formula & space group & system & theory & remark & result & lab value \\
\hline
Hf$_{2}$SrBaO$_{6}$ & Fm$\bar{3}$m & - & rSCAN & - & ΔE$_{f}$ -3.74 eV atom⁻¹ & - \\
PbSb$_{2}$Te$_{4}$ & R$\bar{3}$m & - & LDA & - & volume 31.6 Å³/atom & - \\
NbTaLi$_{2}$O$_{6}$ & Amm2 & under biaxial strain of +3% in the (100) plane & PBEsol & doubtful & average electron effective mass 2.81 m₀ & - \\
ordered InTe$_{0.5}$Se$_{0.5}$ & R3m & - & optB88-vdW & - & volume 33.6 Å³/atom & - \\
VTiO$_{4}$ & P2$_{1}$/c & - & LDA & - & density of states N(E) averaged over approximately E$_{F}$ ± 0.4 eV 0.444 states/eV per atom; near-E$_{F}$ spin polarization 77.75 %; largest on-site spin moment 0.879 μ_B & - \\
Ba2ZrSnO6 & P4/mmm & - & HSE06 & - & calculated min. direct gap 3.790 eV & BaZr0.5Sn0.5O3 (alloy, Pm-3m): band gap 4.2 eV (UV-vis diffuse reflectance at room temperature) \\
CoAuCs$_{2}$F$_{6}$ & Fm$\bar{3}$m & cell parameters taken from Cs$_{2}$AgCoF$_{6}$ & PBEsol & - & density of states N(E) averaged over approximately E$_{F}$ ± 0.2 eV 0.984 states/eV per atom; near-E$_{F}$ spin polarization -70.19 %; largest on-site spin moment 2.525 μ_B & - \\
SnWS$_{4}$ & Pmma & uniaxial strain ∥ [010]: +1% & LDA & doubtful & density of states N(E) averaged over approximately E$_{F}$ ± 0.4 eV 0.317 states/eV per atom & - \\
CuPt-ordered In2PAs & R3m & - & PBEsol & doubtful & Voigt–Reuss–Hill shear modulus 28.25 GPa; Hill-averaged Young's modulus 73.13 GPa; elastic stiffness coefficient c$_{11}$ 103.4 GPa; elastic stiffness coefficient c$_{12}$ 42.28 GPa; elastic stiffness coefficient c$_{13}$ 33.09 GPa; elastic stiffness coefficient c$_{33}$ 110.1 GPa & - \\
Rb$_{2}$SnPbI$_{6}$ & #123 & - & PBEsol & - & average electron effective mass 0.11 m₀ & - \\
In$_{2}$ScYN$_{4}$ & Pm & under biaxial strain of -1.5% in the (001) plane & PET-OMAD-S (machine-learned potential) & - & energy relative to the unstrained structure 6.874 meV per atom; avg. in-plane stress (+ = tension) -5.928 GPa & - \\
zinc blende GaAs & F$\bar{4}$3m & at p = 4 GPa & HSE06@PBE & - & calculated band gap 1.36 eV & GaAs (zincblende, F-43m) at ambient pressure: band gap 1.4 eV \\